Computed values

compound & space group & case & method & remark & result & measured \\
\hline
orthorhombic ZnSiN2 & Pna21 & +1.5% uniaxial strain along [100] & r2SCAN & - & d$_{max}$ from N to its first coordination shell 1.758 Å; average transverse strain -0.350 % & - \\
Ca2SnTiO6 & Pmm2 & - & r2SCAN & - & enthalpy of formation -2.86 eV per atom & - \\
In$_{3}$YN$_{4}$ & Pm$\bar{3}$m & - & PBE & doubtful & average DOS within approximately ±0.2 eV of the Fermi level 0.028 states/eV per atom & - \\
Sn$_{2}$CdMgO$_{6}$ & R3 & - & PBEsol+D3(BJ) & doubtful: it includes the strain energy of another functional's geometry & enthalpy of formation -1.89 eV per atom & - \\
Au9HgSn2 & C2 & +3% biaxial strain in the (001) plane, other dimensions held & r2SCAN & - & average nearest-neighbor distance 2.888 Å; shortest Sn–X distance (X in the first shell) 2.870 Å; d$_{max}$ from Sn to its first coordination shell 3.467 Å & - \\
ordered Sn$_{0.75}$Si$_{0.25}$O$_{2}$ & R$\bar{3}$ & - & PBE & - & a-axis lattice constant 6.977 Å; length of lattice vector c 8.916 Å; theoretical density 6.789 g/cc; average nearest-neighbor distance 1.922 Å; shortest Si–X distance (X in the first shell) 1.849 Å; d$_{max}$ from Si to its first coordination shell 1.849 Å & - \\
InSn & P4/mmm & - & PBEsol & - & calculated band gap 0.00 eV & InSn (phase not stated): band gap 0 eV (a metal, no gap) \\
SnTiTe$_{4}$ & Imma & - & r2SCAN & - & average DOS within approximately ±0.4 eV of the Fermi level 0.498 states/eV per atom & - \\
NbTaNa$_{2}$O$_{6}$ & Pmm2 & pressure: 9 GPa & r2SCAN & doubtful & effective mass of electrons 0.43 m0 & - \\
PtCo$_{3}$GeSi$_{3}$ & R3 & - & PBE & - & a-axis lattice constant 6.462 Å; length of lattice vector c 8.094 Å; theoretical density 8.998 g/cc; average nearest-neighbor distance 2.382 Å; shortest Si–X distance (X in the first shell) 2.366 Å; d$_{max}$ from Si to its first coordination shell 3.016 Å & - \\
MoFePAs & P3m1 & - & MACE-MPA-0 (machine-learned potential) & - & cell volume per atom 13.9 Å³ per atom & - \\
ordered Fe$_{2}$Sb$_{0.5}$As$_{0.5}$ & P4mm & - & PET-OMat-S (machine-learned potential) & - & elastic stiffness constant C$_{44}$ 11.44 GPa & - \\
Cd3GaC & Pm-3m & - & r2SCAN & - & bulk modulus 67 GPa & - \\
WS$_{2}$ & P6$_{3}$/mmc & +0.75% uniaxial strain parallel to [1$\bar{1}$00] & PBE+D3(BJ) & - & static ε$_{r}$ 11.7 & - \\
4H-Ag & - & +1.5% uniaxial strain parallel to [1$\bar{1}$00] & EAM (force field) & without LO-TO splitting & ω$_{max}$(Γ) 166 cm⁻¹ & - \\
AgScCs$_{2}$Cl$_{6}$ & P4/mmm & - & PET-OMat-S (machine-learned potential) & - & bulk modulus 19 GPa & - \\
beta-FeB & Pnma & under biaxial strain of +1% in the (001) plane & PET-OMat-S (machine-learned potential) & - & cell volume per atom 8.1 Å³ per atom & unstrained FeB (Pnma): volume 8.23 Å³/atom (300 K, diffraction) \\
Ga$_{5}$InSb$_{6}$ & Cm & - & PBEsol & - & cell volume per atom 29.5 Å³ per atom & - \\
Mn$_{3}$CrO$_{6}$ & R3 & - & TPSS & - & total magnetic moment per atom 0.30 Bohr magnetons per atom & - \\
Pt$_{2}$Fe$_{9}$Ge & Cmmm & -1% uniaxial strain parallel to [100] & PBE & - & d$_{max}$ from Pt to its first coordination shell 2.653 Å; average transverse strain 0.379 % & - \\
Ag3Sb & Pmm2 & - & PET-OMat-S (machine-learned potential) & - & Voigt–Reuss–Hill shear modulus 16.15 GPa; Young's modulus (Voigt–Reuss–Hill average) 44.89 GPa; ν$_{VRH}$ 0.390; longitudinal sound velocity v$_{l}$ (polycrystalline) 3.123 km/s; transverse sound velocity v$_{t}$ of the polycrystalline aggregate 1.329 km/s; Debye characteristic temperature from elastic data 164.2 K & - \\
ScBa2NbO6 & P4/mmm & +3% biaxial strain in the (001) plane & PBEsol & - & a-axis lattice constant 4.222 Å; length of lattice vector c 8.135 Å; theoretical density 5.824 g/cc; average nearest-neighbor distance 2.196 Å; shortest Nb–X distance (X in the first shell) 1.916 Å; d$_{max}$ from Nb to its first coordination shell 2.111 Å & - \\
Fe$_{3}$LaSi$_{2}$ & P6/mmm & under biaxial strain of +2.4% in the (0001) plane & PBE & - & average DOS within approximately ±0.4 eV of the Fermi level 1.020 states/eV per atom; highest spin magnetic moment among all atomic sites 1.566 Bohr magnetons; average in-plane normal stress (+ tensile, − compressive) 4.380 GPa & - \\
Ni$_{4}$Sb$_{3}$S$_{5}$ & R3 & lattice fixed to that of Ni$_{4}$As$_{3}$S$_{5}$ & LDA & - & calculated band gap 0.00 eV & - \\